Computed values

According to PBEsol, AgNi<sub>4</sub>Er [F-43m, no. 216] (-1.5% biaxial strain in the (001) plane) has a max. atomic spin moment m<sub>s</sub> of 2.652 μB and a ⟨σ<sub>∥</sub>⟩ (tension positive) of -3.748 GPa.
At the PBE level, GeSiN2O [Cm] (-1% uniaxial strain along [100]) shows an E<sub>strain</sub> of 0.830 meV per atom and a uniaxial stress (tension positive) of -1.804 GPa.
According to PBE, MnRuPtPd [Pmmm] (remark: not the ground state) has a computed band gap E<sub>g</sub> of 0.00 eV.
According to PBEsol, beta-mercury sulfide (in the CdS lattice) has a Voigt–Reuss–Hill shear modulus of 12.90 GPa, an aggregate Young's modulus Y (VRH) of 36.53 GPa, a second-order elastic constant C<sub>11</sub> of 81.43 GPa, a second-order elastic constant C<sub>12</sub> of 68.52 GPa, a second-order elastic constant C<sub>44</sub> of 20.43 GPa and a Poisson's ratio (Voigt–Reuss–Hill average) of 0.416. In experiments on unstrained HgS (β, F-43m), the C11 is 81.3 GPa (300 K), the C12 is 62.2 GPa (300 K) and the C44 is 26.4 GPa (300 K).
At the PBE0 level, CaFeOS [Cmc2<sub>1</sub>] (under 4 GPa) shows a net spin moment of 0.00 Bohr magnetons per atom.
According to AM05, Fe<sub>12</sub>Pt<sub>3</sub>Pd [I4/mmm] has a density of states N(E) averaged over approximately E<sub>F</sub> ± 0.4 eV of 1.169 states/eV per atom, a spin polarization near the Fermi level of -36.76 % and a max. atomic spin moment m<sub>s</sub> of 2.613 μB.
According to r2SCAN, MoCu [P4/nmm] has a V/N of 13.9 Å³/atom.
According to SevenNet-l3i5 (machine-learned potential), GeSi3O8 [C2] (at 12 GPa) (remark: without LO-TO splitting) has a highest-frequency Γ mode without LO–TO splitting of 1096 cm⁻¹.
At the PBE level, Ga<sub>2</sub>Al<sub>3</sub>P<sub>2</sub>As<sub>3</sub> [R3m] shows a formation energy per atom of -0.46 eV atom⁻¹.
At the LDA level, Fe3Pt [R-3m] shows a net spin moment of 2.05 Bohr magnetons per atom. Measurements on Fe0.75Pt0.25 (Pm-3m) find a saturation moment per atom of 2.15 μB.
At the PBEsol level, LuGaO<sub>3</sub> [P3m1] ((0001) plane strained biaxially by -1.2%) (remark: doubtful) shows a computed lowest direct band-gap energy E<sub>dir</sub> of 1.541 eV.
At the WC level, Na2PO8Cl [P3] (remark: doubtful: it relaxed to a cell whose proportions differ from the given one's by over 8%) shows a V/N of 24.1 Å³/atom.
According to HSE06@PBE, a freestanding sheet of BiSbTe<sub>3</sub> (strained +3.2% along both in-plane axes) has an E<sub>vac</sub> − E<sub>CBM</sub> of 4.55 eV.
According to PBE+D3(BJ), zirconium diselenide (ZrSe<sub>2</sub>) [P-3m1] (-1% [1-100] uniaxial strain) (remark: without LO-TO splitting) has a highest-frequency Γ mode without LO–TO splitting of 251 cm⁻¹.
At the vdW-DF-cx level, tetragonal perovskite PTO ((110) plane strained biaxially by -1.2%) shows a hole effective mass (harmonic mean over directions) of 0.558 m_e.
At the PET-OMat-S (machine-learned potential) level, Ni<sub>3</sub>AgCu<sub>2</sub>Sn<sub>2</sub> [Cmmm] ((100) plane strained biaxially by +0.8%) shows an E<sub>strain</sub> of 0.646 meV per atom and a ⟨σ<sub>∥</sub>⟩ (tension positive) of 0.893 GPa.
According to PBE+U, VNi2AlO6 [R3] has a computed band gap E<sub>g</sub> of 1.24 eV.
According to PET-OMat-S (machine-learned potential), Fe<sub>2</sub>Pt<sub>3</sub>Ni<sub>3</sub> [Pmmm] (remark: without LO-TO splitting) has a highest-frequency Γ mode without LO–TO splitting of 230 cm⁻¹.
At the r2SCAN level, beta′-AgZn [Pm-3m] ((001) plane strained biaxially by +1%) shows a density of states N(E) averaged over approximately E<sub>F</sub> ± 0.2 eV of 0.233 states/eV per atom, an average band velocity magnitude at E<sub>F</sub> of 14.71 10⁵ m/s, an E<sub>strain</sub> of 0.734 meV per atom and a ⟨σ<sub>∥</sub>⟩ (tension positive) of 0.771 GPa.
At the r2SCAN level, Pb<sub>2</sub>SnTi<sub>3</sub>O<sub>9</sub> [P-3m1] shows a V/N of 12.1 Å³/atom.
At the GFN1-xTB (tight binding) level, ordered InP<sub>0.5</sub>As<sub>0.5</sub> [Pm] shows a K<sub>0</sub> of 60 GPa.
According to PW91, B1 hafnium nitride has a density of states N(E) averaged over approximately E<sub>F</sub> ± 0.2 eV of 0.311 states/eV per atom, an average band velocity magnitude at E<sub>F</sub> of 10.71 10⁵ m/s, a Voigt–Reuss–Hill shear modulus of 155.1 GPa, an aggregate Young's modulus Y (VRH) of 391.1 GPa, a second-order elastic constant C<sub>11</sub> of 588.9 GPa and a second-order elastic constant C<sub>12</sub> of 114.4 GPa. Experiment gives it a shear modulus of 174 GPa (rock salt), a Young's modulus of 530 GPa (fcc), a C11 of 679 GPa (295 K, neutron scattering) and a C12 of 119 GPa (rock salt).
According to LDA, ordered In<sub>0.5</sub>Ga<sub>0.5</sub>N [P-4m2] has a V/N of 13.2 Å³/atom.
According to PBE, InAl<sub>2</sub> [P-3m1] has a K<sub>0</sub> of 53 GPa.
According to LDA, ZnSnO<sub>2</sub> [P4mm] (remark: doubtful) has an electron band mass of 0.33 m_e.
According to PET-OMat-S (machine-learned potential), FeCo<sub>4</sub>Ni<sub>3</sub> [P3m1] has a second-order elastic constant C<sub>44</sub> of 69.96 GPa, a Poisson's ratio (Voigt–Reuss–Hill average) of 0.275, a longitudinal wave velocity of the polycrystalline aggregate of 5.489 km s⁻¹, a v<sub>t</sub> (polycrystal) of 3.058 km s⁻¹ and a Θ<sub>D</sub> (elastic) of 458.7 K.
At the revPBE level, a freestanding sheet of lead(II) oxide (PbO) shows a computed band gap E<sub>g</sub> of 2.43 eV.
According to AM05, TaNbP2 [C2] (remark: doubtful: it includes the strain energy of another functional's geometry) has a formation energy per atom of -1.06 eV atom⁻¹.
At the PBEsol level, ordered Si<sub>0.5</sub>Ge<sub>0.5</sub>O<sub>2</sub> [I4<sub>1</sub>md] (-1% [001] uniaxial strain) (remark: without LO-TO splitting) shows a highest-frequency Γ mode without LO–TO splitting of 881 cm⁻¹.
According to PBEsol, Li6MnO4 [P63mc] has a computed band gap E<sub>g</sub> of 1.73 eV.
According to PET-OMat-S (machine-learned potential), tantalum phosphide (TaP) [P-6m2] has a second-order elastic constant C<sub>44</sub> of 192.6 GPa.
At the PBE+D3(BJ) level, Ta<sub>2</sub>Mo<sub>2</sub>S<sub>7</sub>Se [P3m1] ((0001) plane strained biaxially by +1.5%) shows an E<sub>strain</sub> of 6.270 meV per atom and a ⟨σ<sub>∥</sub>⟩ (tension positive) of 3.756 GPa.